Simulation summary

crystal	symmetry	case	functional	remark	result	experiment
Hg3ZnTe4	Amm2	at 4 GPa	DFT-r2SCAN	-	longest Hg bond length in the first coordination shell 2.772 Å; change in cell volume -7.714 %	-
Ta3Pd2	I4/mmm	-2% biaxial strain in the (001) plane	DFT-HSE06	doubtful	strain energy per atom 12.41 meV atom⁻¹	-
RbGaSbH	P3m1, #156	-	DFT-PBEsol	-	K0 27 GPa	-
CuBiS₂	I4̄2d, #122	-	DFT-r2SCAN	-	lowest zone-center optical phonon frequency (negative if imaginary) -40.39 cm-1	-
PtSb₂	Fm3̄m, #225	-	rev-vdW-DF2	-	formation energy per atom -0.14 eV atom⁻¹	PtSb2 (Pa-3): formation enthalpy -159.6 kJ/mol (powder, high-temperature direct synthesis calorimetry)
CsVI₆	C2/m, #12	-	optB88-vdW	-	magnetic moment 0.11 μB/atom	-
B2 RhAl	Pm3̄m, #221	-	DFT-HSE06	-	volume per atom 13.1 Å3/atom	-
MAX-phase V₂GaC	-	+1.2% axial strain in the [112̄0] direction	PET-OMat-S (machine-learned potential)	-	strain energy per atom 1.374 meV atom⁻¹; σ_uniaxial (tensile > 0) 3.006 GPa	-